DFT results

Task: estimate the r²SCAN, from the optical spectrum result for LiMg2In2 (space group C2/m).
Answer: ħω_p (Drude) 7.18 eV

Q: What does r2SCAN give for langasite-type La₃Ga₅SnO₁₄?
A: The largest principal effective mass of holes is 9.79 m_0, the vertical energy spacing from the valence band edge to the next band below is 0.02 eV, the smallest splitting between the lowest and next conduction bands near the conduction band minimum is 1.24 eV, the closest approach in energy of the top valence band to the next lower band around the VBM is 0.00 eV, the abs(Ec↑ − Ec↓) is 0.00 eV and the absolute VBM offset between spin channels is 0.00 eV.

Task: estimate the r2SCAN result for rhombohedral RbGeF₃ (space group R3m).
Answer: magnetic moment 0.00 μ_B/atom

Task: estimate the r2SCAN result for hexagonal CuTe (space group P6₃/mmc).
Answer: heat of formation 0.02 eV atom⁻¹
In the lab, CuTe (Pmmn) shows a formation enthalpy of -6 kcal/mol, or -0.13 eV/atom (298 K).

Task: estimate the r2SCAN result for Y2Ir2Ge3As (space group Immm).
Answer: volume per atom 19.0 Å3/atom

Task: estimate the vdW-DF3-opt2 result for cubic K₂PtH₆ (space group Fm-3m).
Answer: volume per atom 14.4 Å3/atom

Q: What does r2SCAN give for hexagonal NaAu (space group P6₃/mmc)?
A: The magnetic moment is 0.00 μ_B/atom.

Task: estimate the r²SCAN+rVV10 result for trigonal AuSbTe (space group P-3m1).
Answer: magnetic moment 0.00 μ_B/atom

Q: What does PBEsol give for Pr2MgAu4Hg2 (space group R-3m)?
A: The density is 12.48 g/cc and the Fermi-level density of states is 0.56 per eV per atom.

Q: What does r²SCAN, from the optical spectrum give for trigonal Li₁₁Cu₇Sb₂ (space group P-3m1)?
A: The ħω_p (Drude) is 3.47 eV.

Q: What does HSE06 give for monoclinic Sn₂WO₅ (space group C2/m)?
A: The computed E_gap is 3.03 eV.

Q: What does r2SCAN give for rhombohedral ScHO (space group R-3m) (remark: without LO-TO splitting)?
A: The maximum zone-center phonon frequency (no LO-TO splitting) is 1233 1/cm.

Task: estimate the PBE result for monoclinic RbHf₂SbS₃ (space group Pm).
Answer: heat of formation -1.26 eV atom⁻¹

Task: estimate the HSE06 result for trigonal Li₂BeSbH (space group P3m1).
Answer: computed E_gap 0.37 eV

Task: estimate the r²SCAN+rVV10 result for RbInSi2S6 (space group P1).
Answer: highest value of the Brillouin figure n⁷p²/(ρv) 850.8 10⁻⁹ m² s/kg, pressure coefficient of the mean refractive index 31.93 10⁻³ per GPa, largest stress-optical coefficient 44.1 per TPa and max. AOFM for longitudinal acoustic waves 29.54 10⁻¹⁵ s³/kg

Task: estimate the a learned potential, Reuss's bound at 300 K, on a structure that the potential relaxed and DFT didn't result for Sc2NbSn2B4 (space group P-6m2).
Answer: Reuss-averaged bulk modulus BR at 300 K (ML potential) 128 GPa

Task: estimate the PET-OMAD, harmonic (on a structure that the potential relaxed and DFT didn't) result for Rb4CdP2 (space group R-3m) (element: Rb).
Answer: lowest zone-center optical phonon frequency (MLIP, imaginary shown as negative) 34 1/cm, highest Γ-point phonon frequency without LO-TO splitting (machine-learning potential) 344 1/cm, lowest phonon frequency at cell-doubling wavevectors from a machine-learning potential (negative if imaginary) 19 1/cm, wavenumber of the largest imaginary mode from a machine-learned force field (written as negative, 0 if absent) 0 1/cm, highest phonon frequency from a machine-learned interatomic potential 368 1/cm and mean phonon frequency ⟨ω⟩ (MLIP) 100 1/cm

Task: estimate the r²SCAN+rVV10 result for orthorhombic ReTc₅Sn₂As₁₂ (space group Fmm2).
Answer: density 8.79 g/cc, E_hull (compound itself excluded from the hull) -4 meV/atom and E_coh 4.51 eV atom⁻¹

Task: estimate the r²SCAN+rVV10 result for KBiSe2 (space group Fdd2).
Answer: volume per atom 31.7 Å3/atom
Experiment gives KBiSe2 (R-3m) a volume of 30.22 Å³/atom (298 K, diffraction).

Q: What does r2SCAN give for tetragonal Pa₂HfIn₄ (space group P4/mbm)?
A: The density is 10.05 g/cc, the E_hull (compound itself excluded from the hull) is 241 meV/atom, the E_coh is 4.08 eV atom⁻¹ and the Fermi-level density of states is 1.14 per eV per atom.

Q: What does a calculation of effective masses (r²SCAN on HSE06's structure, without spin-orbit coupling) give for rhombohedral PbMgO₃ (space group R-3)?
A: The ⟨mh*⟩ is 3.06 m_0, the electron DOS mass is 0.26 m_0, the minimum directional electron effective mass is 0.25 m_0, the electron effective mass in the heaviest direction is 0.27 m_0, the splitting between the lowest and next conduction bands at the conduction band minimum is 2.57 eV and the DOS effective mass md* for holes is 10.13 m_0.

Task: estimate the r2SCAN result for cubic K₂ScReO₆ (space group Fm-3m).
Answer: heat of formation -2.45 eV atom⁻¹

Q: What does PBEsol, for the best-conducting or the mean polarisation give for Sc2Cd6SnC (space group R-3m) (wavelength: 532, thickness: 10)?
A: The ħω_p of the lowest plasmon (most conductive polarisation or polarisation average) is 8.80 eV.

Task: estimate the r2SCAN result for orthorhombic NaBa₂H₂I₃ (space group Imm2).
Answer: volume per atom 33.7 Å3/atom